First-principles data

r²SCAN gives MoB [Pnma] a volume of 10.3 Å³/atom. Experiment gives MoB (I41/amd) a volume of 10.23 Å³/atom (diffraction). r²SCAN predicts that KAlSiS4 [I222] has a volume of 26.1 Å³/atom. r²SCAN gives NaAgMoO4 [Imma] a volume of 13.8 Å³/atom. r²SCAN+D4 predicts that La3TeS2Br3 [P2_1/m] has a volume of 32.0 Å³/atom. r²SCAN+rVV10 gives CsTl4Sr2I9 [Cm] a volume of 43.5 Å³/atom. r²SCAN gives Mn4TlAs3 [P4/mmm] a volume of 21.8 Å³/atom. r²SCAN+rVV10 predicts that Hf7O8N4 [P1] has a volume of 11.8 Å³/atom. r²SCAN gives Y2Re2Si2B [I4/mmm] a volume of 17.8 Å³/atom. HSE gives LuBiCl3F3 [P-6] a volume of 17.9 Å³/atom. r²SCAN+U gives K3Co2O5 [P1] a volume of 16.9 Å³/atom. r²SCAN+rVV10 predicts that GaCrTe3 [R3m] has a volume of 28.6 Å³/atom. r²SCAN+U predicts that MnFe4F15 [C2/c] has a volume of 12.6 Å³/atom. r²SCAN gives PdBe3B2 [Imm2] a volume of 8.4 Å³/atom. rev-vdW-DF2 gives 2H-TaTe2 a volume of 26.4 Å³/atom. In experiments on TaTe2 (C2/m), the volume is 26.32 Å³/atom (diffraction). r²SCAN+rVV10 gives CsRb2P [Cmcm] a volume of 36.0 Å³/atom. r²SCAN+rVV10 predicts that LiNbO3-type PbNiO3 has a volume of 11.5 Å³/atom.